- Hf1 Pt7 (No. 12), neutral nitrogen at an interstitial site, calculated in a cell of 32 atoms: r2SCAN+D3(BJ)+SOC density of states within about 0.4 eV of the Fermi level 0.796 states/eV per atom
- HfZrC (P3m1), neutral Hf vacancy, 27-atom cell: PBEsol density of states within about 0.4 eV of the Fermi level 0.780 states/eV per atom
- Bi2 O6 Sr1 (No. 162): r2SCAN+SOC (remark: doubtful) theoretical widest gap near the Fermi level 1.814 eV; vs experiment: optical gap 2.0 eV (diffuse reflectance)
- Cs2PtF6 (P-3m1), Sr substituting for Cs, 16.7% Sr: mBJ theoretical widest gap near the Fermi level 3.015 eV, theoretical gap between filled and empty levels 0.128 eV
- N2 Sb1 U2 (No. 139): PBEsol volume 18 Å³/atom; vs experiment: volume 18.67 Å³/atom (diffraction)
- Ca5 Ge3 O11 (No. 2), substitutional phosphorus on the oxygen site (site 4 of 11), substitution level 1/22: PBE0 theoretical gap between filled and empty levels 2.603 eV, net spin moment of the cell 1 μB, largest spin moment on one atom 0.416 μB
- Ni5 Pt2 (No. 12): MEAM (force field) (remark: without LO-TO splitting) top optical phonon 250 cm-1
- Ba1 F1 Mn1 P1 (100) surface (No. 129), slab thickness = 5.9 Å: PBEsol density of states within about 0.2 eV of the Fermi level 0.321 states/eV per atom, spin polarisation near the Fermi level -29.11 %, largest spin moment on one atom 2.143 μB
- LaCu3Ga4 (P4/mmm): HSEsol density of states within about 0.4 eV of the Fermi level 0.383 states/eV per atom
- Pt2 Y1 Zn1 (No. 123), neutral platinum on the zinc site, calculated in a cell of 32 atoms: r2SCAN density of states within about 0.4 eV of the Fermi level 0.240 states/eV per atom
- barium bismuthate (BaBiO<sub>3</sub>) (No. 146), neutral barium vacancy (site 2 of 2), calculated in a cell of 30 atoms: r2SCAN (remark: doubtful) net spin moment of the cell 0.250 μB, largest spin moment on one atom 0.037 μB
- W3Ag2 (C2/m), (110) surface, 8.4 Å film: PBEsol mean distance to the nearest neighbour 2.646 Å, distance between the film's outermost nuclei 7.493 Å, shortest distance between two atoms 2.646 Å